{"formula": "fcc cobalt", "xc": "GGA-PBE", "density of states within about 0.2 eV of the Fermi level [states/eV per atom]": 1.192, "mean Fermi velocity [10⁵ m/s]": 3.674, "spin polarisation near the Fermi level [%]": -74.48, "largest spin moment on one atom [μB]": 1.642, "experiment": "Co (cubic close-packed (fcc), nanocrystalline, Fm-3m): ordered moment = 1.8 μB (film, 21.6 nm, for Co, 300 K, SQUID magnetometry)"}
{"formula": "RuCuHg2", "sg": "P4/mmm", "case": "on the lattice of CoCuHg2", "xc": "BLYP", "density of states within about 0.2 eV of the Fermi level [states/eV per atom]": 0.776, "mean Fermi velocity [10⁵ m/s]": 3.803, "spin polarisation near the Fermi level [%]": -33.11, "largest spin moment on one atom [μB]": 0.624}
{"formula": "GeSn₃O₄", "sg": "Pmm2", "case": "under 4.5 GPa", "xc": "PBE+D3(BJ)", "density of states within about 0.2 eV of the Fermi level [states/eV per atom]": 0.062}
{"formula": "FeIrNi₂", "sg": "Fm3̄m", "xc": "LDA", "remark": "doubtful: a missing or small moment may come from starting with too little spin, or none", "density of states within about 0.2 eV of the Fermi level [states/eV per atom]": 1.318, "mean Fermi velocity [10⁵ m/s]": 3.199}
{"formula": "HfZrC2", "sg": "R-3m", "xc": "LDA", "density of states within about 0.2 eV of the Fermi level [states/eV per atom]": 0.151, "mean Fermi velocity [10⁵ m/s]": 5.836}
{"formula": "Cd₂LaTaN₄", "sg": "I4̄m2", "case": "under 6 GPa", "xc": "TPSS", "density of states within about 0.2 eV of the Fermi level [states/eV per atom]": 0.068}
{"formula": "IrAl₂", "sg": "P4/mmm", "xc": "LAK", "density of states within about 0.2 eV of the Fermi level [states/eV per atom]": 0.251, "mean Fermi velocity [10⁵ m/s]": 10.35}
{"formula": "HfZr2CN2", "sg": "P3m1", "case": "-2.4% uniaxial strain along [0001]", "xc": "GGA-PBEsol", "density of states within about 0.2 eV of the Fermi level [states/eV per atom]": 0.281, "energy relative to the unstrained cell [meV/atom]": 8.584, "uniaxial stress, positive in tension [GPa]": -9.533}